Calculated properties

Q: What does optPBE-vdW give for Ti3ZrRu4 (Pmmm)?
A: The volume per atom is 15.4 Å3/atom.

Task: estimate the rVV10 result for GeGaSbS (No. 156).
Answer: volume per atom 26.6 Å3/atom

Task: estimate the BEEF-vdW result for Na$_2$AuBi intermetallic (No. 63).
Answer: volume per atom 28.1 Å3/atom

Task: estimate the PET-OMat-S (machine-learned potential) result for hafnium tantalum oxide (Hf$_3$TaO) (No. 221) (+1.5% uniaxial strain along [110]).
Answer: volume per atom 17.6 Å3/atom

Task: estimate the HSE06 result for scandium sodium oxide (ScNaO$_2$) (No. 166).
Answer: volume per atom 14.2 Å3/atom

Q: What does r2SCAN+D3(BJ)-ATM give for francium gallium oxide (FrGaO$_2$) (No. 122) (-1.2% biaxial strain in the (001) plane)?
A: The volume per atom is 18.2 Å3/atom.

Q: What does LDA+U give for calcium aluminum gallium silicide (CaAl$_2$GaSi) (No. 107)?
A: The volume per atom is 18.5 Å3/atom.

Task: estimate the r2SCAN result for cesium potassium chloride (CsK$_4$Cl$_5$) (No. 71).
Answer: volume per atom 33.7 Å3/atom

Q: What does vdW-DF2 give for Cd$_4$SeS$_3$ (No. 215)?
A: The volume per atom is 29.0 Å3/atom.

Q: What does SOGGA give for Pb4Cd2Se3Te3 (Cm)?
A: The volume per atom is 28.2 Å3/atom.

Task: estimate the TM result for tungsten trioxide (WO$_3$) (No. 113).
Answer: volume per atom 14.2 Å3/atom
When WO3 (P21/c) is measured, the volume is 13.24 Å³/atom (diffraction).

Task: estimate the HISS result for titanium manganese rhodium germanide (TiMnRhGe) (No. 216).
Answer: volume per atom 12.9 Å3/atom

Task: estimate the optB88-vdW result for Sn2S2SeTe (P1).
Answer: volume per atom 27.2 Å3/atom

Task: estimate the SevenNet-0 (machine-learned potential) result for Ag2SnGeCl6 (R3).
Answer: volume per atom 29.1 Å3/atom

Task: estimate the r2SCAN result for tin silicide (SnSi$_3$) (No. 164).
Answer: volume per atom 23.5 Å3/atom

Q: What does WC give for Ca2ZrPbO6 (R3)?
A: The volume per atom is 13.8 Å3/atom.

Task: estimate the Hartree-Fock result for ThTeF$_2$ (No. 59) (-0.8% uniaxial strain along [001]).
Answer: volume per atom 20.5 Å3/atom

Task: estimate the r2SCAN+rVV10+SOC result for In2Ga2PAs3 (P3m1) (+3.6% uniaxial strain along [0001]).
Answer: volume per atom 25.2 Å3/atom

Q: What does HSE06 give for MoAl$_3$ intermetallic (No. 123)?
A: The volume per atom is 15.6 Å3/atom.
When MoAl3 (Cm) is measured, the volume is 15.11 Å³/atom (diffraction).

Task: estimate the HSE06 result for lead aluminum niobium oxide (Pb$_2$AlNbO$_6$) (No. 25).
Answer: volume per atom 12.3 Å3/atom

Task: estimate the SevenNet-l3i5 (machine-learned potential) result for Hg$_5$Se$_2$Te$_3$ (No. 160) (-0.75% uniaxial strain along [1-100]).
Answer: volume per atom 34.4 Å3/atom

Task: estimate the r2SCAN+rVV10 result for LaIr$_2$B$_2$C (No. 139).
Answer: volume per atom 13.0 Å3/atom

Task: estimate the HSE06 result for cadmium titanium oxide (CdTi$_2$O$_5$) (No. 63).
Answer: volume per atom 14.6 Å3/atom

Q: What does vdW-DF give for aluminum telluride (Al$_2$Te$_3$) (No. 156)?
A: The volume per atom is 33.0 Å3/atom.